DFT results

compound, symmetry, system, functional, remark, work function φ [eV], measured
TiNb5, #65, "(100) surface plane, thickness t = 4.6 Å", r²SCAN+SOC, -, 4.44, -
Mg2ScSn3, -, "(100) film, about 9 Å thick ({110} on the underlying tetragonal axes), with Cd for the outermost Mg", GGA-PBEsol, -, 4.15, -
Sc2PTe2, -, "Cl substituting for Te in a sheet, 12.5% Cl", N12-SX, -, 5.57, -
ScTi2N2, #71, "(100) surface plane, thickness t = 9.3 Å", r²SCAN, -, 3.14, -
SrIr2Ge2, #139, "(100) surface plane, thickness t = 8.4 Å", rVV10, doubtful, 4.11, -
Ti2CuH2, I4/mmm, "(100) surface, 6.2 Å film", OFR2, -, 3.91, -
Pd8Cu, -, "(110)-cut slab, ~12 Å slab cut parallel to {100} of the cubic parent structure, with Ni occupying the outermost Pd sites", GGA-PBEsol, -, 4.84, -
V4W, #166, "(10-11) surface plane, thickness t = 10.6 Å", optB86b-vdW, -, 3.94, -
RuP3, #2, "(001) surface plane, thickness t = 10.9 Å", HSEsol, doubtful, 5.21, -
ScB4, #127, "(100) surface plane, thickness t = 3.5 Å", r²SCAN, -, 4.19, -
SrZrPt2, P4/mmm, "(110) surface, 12.0 Å film", rMS-RPBEl, -, 2.74, -
WRh2Co, -, "(100)-cut slab, ~8 Å thick ({0001} of the parent hexagonal lattice)", r²SCAN, doubtful, 5.18, -
AuCu2Zn, Pmmm, "(110) surface, 17.4 Å film", HSE, -, 4.84, -
La2Pd2In, #127, "(100) surface plane, thickness t = 11.7 Å", GGA-PBEsol, -, 2.88, -
Ag7Cu3, #123, "(110) surface plane, thickness t = 8.1 Å", r²SCAN+SOC, -, 4.23, -
Ga-III, -, "(101) surface plane, thickness t = 9.5 Å", OFR2, -, 3.92, Ga (Cmce): work function = 4.2 eV (metallic)
Cu5Sb, -, "(010)-cut slab, around 8 angstroms thick, outermost antimony swapped out for lead", r²SCAN, -, 4.30, -
MoSeTe, #186, "nanosheet, 4-layer slab", r²SCAN+D3(BJ), doubtful, 3.54, -
Nb3Mo2Ru, -, "(010)-cut slab, ~14 Å slab cut parallel to {110} of the cubic parent structure, with Co occupying the outermost Ru sites", HSE, doubtful, 4.29, -
2H-TaS2, #194, "nanosheet, 1 ML", rev-vdW-DF2, -, 6.11, TaS2 (P63/mmc): work function = 5.6 eV
RbMo3Se3, P63/m, "(0001) surface, 6.7 Å film", r²SCAN, -, 4.16, -
Ti4WGe3, #140, "(101) surface plane, thickness t = 4.5 Å", r²SCAN, -, 4.12, -
CoPtNi3, R3m, "(11-20) surface, 7.7 Å film", GGA-PBEsol, -, 4.81, -
ZrIrP, Pnma, "(100) surface, 13.0 Å film", GGA-PBEsol, -, 4.57, -
Ni3In2, #194, "(10-11) surface plane, thickness t = 8.5 Å", r²SCAN+rVV10, -, 4.49, -
ErRu2Si2, #139, "(100) surface plane, thickness t = 4.1 Å", GGA-PBEsol, -, 4.32, -
TaWS3Se, -, sheet, r²SCAN, doubtful, 5.66, -
SrMnSb2, #129, "(100) surface plane, thickness t = 8.7 Å", GGA-PBEsol, not the ground state, 3.53, -
MoReS4, #12, "nanosheet, 1 ML", GAM, -, 5.72, -
Ta8Ru, #139, "(100) surface plane, thickness t = 9.7 Å", r²SCAN, -, 3.92, -
Ag4Al3, #12, "(100) surface plane, thickness t = 11.0 Å", GGA-PBEsol, -, 4.61, -
YAg8, I4/mmm, "(100) surface, 8.8 Å film", SCAN+rVV10, -, 4.44, -